Calculated properties

formula	space group	case	functional	result	experimental value
VMo2AlN4	P3m1	-	PET-OMAD-S (machine-learned potential)	mean atomic volume 11.2 Å³/atom	-
In4NAs2Sb	I-4	-	BEEF-vdW	mean atomic volume 27.6 Å³/atom	-
sinoite (disilicon dinitride oxide)	-	+4.5% biaxial strain in the (001) plane, other dimensions held	r2SCAN meta-GGA	calculated direct gap E_g,dir 4.878 eV	-
Ti8NbVCo2	I4/mmm	+3% biaxial strain in the (001) plane, other dimensions held	HSEsol+SOC	calculated bandgap energy 0.00 eV	-
CsGeSeS2	P1	-	GGA-PBEsol	calculated bandgap energy 1.52 eV	-
GaAl4As5	I-4	-	TASK	hole effective mass (harmonic mean over directions) 0.276 mₑ	-
CoIr2Si6	P-3m1	-	PET-OMat-S (machine-learned potential)	mean atomic volume 14.7 Å³/atom	-
Na	Im-3m	-1.5% biaxial strain in the (111) plane	EAM (force field)	mean atomic volume 38.6 Å³/atom	unstrained Na (Im-3m): volume 37.71 Å³/atom (5 K, diffraction)